First-principles data

WNbSe4 [P-6m2] by PBE+D3(BJ) -> density 8.011 g/cm3, average nearest-neighbor distance 2.564 Å, lattice constant a 3.348 Å, unit-cell parameter c 12.65 Å, mean distance between the niobium site and the 6 closest atoms 2.580 Å
HfTiSSe3 [P3m1] by PBE+D3(BJ) -> density 6.319 g/cm3, average nearest-neighbor distance 2.563 Å, lattice constant a 3.577 Å, unit-cell parameter c 11.75 Å, mean distance between the titanium site and the 6 closest atoms 2.511 Å
Sc2O2Se [I4/mmm] by DFT (LDA) -> density 4.753 g/cm3, average nearest-neighbor distance 2.251 Å, lattice constant a 3.555 Å, unit-cell parameter c 11.11 Å, mean distance between the scandium site and the 4 closest atoms 2.045 Å
titanium(IV) oxide (TiO2) [Fd-3m] by DFT (PBEsol) -> density 1.822 g/cm3, average nearest-neighbor distance 1.808 Å, lattice constant a 8.350 Å, mean distance between the titanium site and the 4 closest atoms 1.808 Å; vs observed: TiO2 (tetragonal): density = 4.26 g/cm³ (colourless tetragonal form)
TaPt2Te6 [C2/m] by r²SCAN+D3(BJ) -> density 9.193 g/cm3, average nearest-neighbor distance 2.713 Å, lattice constant a 20.49 Å, lattice parameter b 3.946 Å, unit-cell parameter c 5.973 Å, conventional unit cell angle β 90.24 °
Zr2FePd3 [R-3m] by DFT (PBEsol) -> density 9.464 g/cm3, average nearest-neighbor distance 2.678 Å, lattice constant a 5.256 Å, unit-cell parameter c 12.27 Å, mean distance between the palladium site and the 12 closest atoms 2.811 Å
ZnTiCO [R3m] by DFT (PBE) -> density 4.561 g/cm3, average nearest-neighbor distance 1.928 Å, lattice constant a 3.416 Å, unit-cell parameter c 15.27 Å, mean distance between the oxygen site and the 4 closest atoms 2.113 Å
Ta4WNbC6 [P3m1] by DFT (PBE) -> density 13.37 g/cm3, average nearest-neighbor distance 2.223 Å, lattice constant a 3.155 Å, unit-cell parameter c 15.44 Å, mean distance between the niobium site and the 6 closest atoms 2.246 Å
baria (BaO) [P4/nmm] by r²SCAN+D3(BJ) -> density 6.388 g/cm3, average nearest-neighbor distance 2.579 Å, mean distance between the barium site and the 4 closest atoms 2.579 Å; vs observed: BaO (cubic, Fm-3m): density = 5.992 g/cm³ (single crystal, 298 K)
AgScO2 [R-3m] by DFT (LDA) -> density 6.463 g/cm3, average nearest-neighbor distance 2.197 Å, lattice constant a 3.148 Å, unit-cell parameter c 16.61 Å, mean distance between the silver site and the 6 closest atoms 2.507 Å; vs observed: a = 3.211, c = 18.538 Å (3-layer polytype, powder)
La2AsO2 [I4/mmm] by DFT (r2SCAN) -> density 5.961 g/cm3, average nearest-neighbor distance 2.588 Å, lattice constant a 3.983 Å, unit-cell parameter c 13.51 Å, mean distance between the arsenic site and the 20 closest atoms 3.776 Å
zirconium silicon sulfide (ZrSiS) [P4/nmm] by PBE+D3(BJ) -> density 5.059 g/cm3, average nearest-neighbor distance 2.587 Å, lattice constant a 3.521 Å, unit-cell parameter c 8.017 Å, mean distance between the sulfur site and the 4 closest atoms 2.635 Å; vs observed: density = 4.91 g/cm³ (tetragonal, directly measured density), a = 3.55 Å (tetragonal)